Simulation summary

Q: What does HSE06 give for tetragonal Y2ScInN4 in P4/mmm?
A: The conduction-band effective mass is 0.11 m₀.

Task: estimate the CAM-B3LYP result for hexagonal RbScO2 in P6_3/mmc (-2% uniaxial strain along [1-100]) (remark: without LO-TO splitting).
Answer: highest phonon wavenumber at q = 0 (without LO–TO splitting) 633 cm⁻¹

Q: What does PET-OMat-S (machine-learned potential) give for tetragonal Ta2Pd in I4/mmm?
A: The V/N is 17.1 A^3/atom.

Experiment gives SrZnO2 (Pnma) a volume of 13.90 Å³/atom (diffraction).
Task: estimate the rigid-ion Morse (force field) result for rhombohedral SrZnO2 in R-3m (remark: doubtful: it relaxed to a cell whose proportions differ from the given one's by over 8%).
Answer: V/N 19.7 A^3/atom

Q: What does AM05 give for B20 PtAl in P2_13 (+3.6% uniaxial strain along [111])?
A: The V/N is 14.5 A^3/atom.

Q: What does r2SCAN give for monoclinic HfTiZr2S6Se2 in Cm (remark: doubtful)?
A: The conduction-band effective mass is 0.77 m₀.

Task: estimate the PBEsol result for orthorhombic Cs2SeF2BrCl3 in Fmm2.
Answer: ΔHf -1.57 eV per atom

Task: estimate the HSE12s+SOC result for rhombohedral SbGa2B2P5 in R3m (at 1.5 GPa).
Answer: calculated bandgap 0.00 eV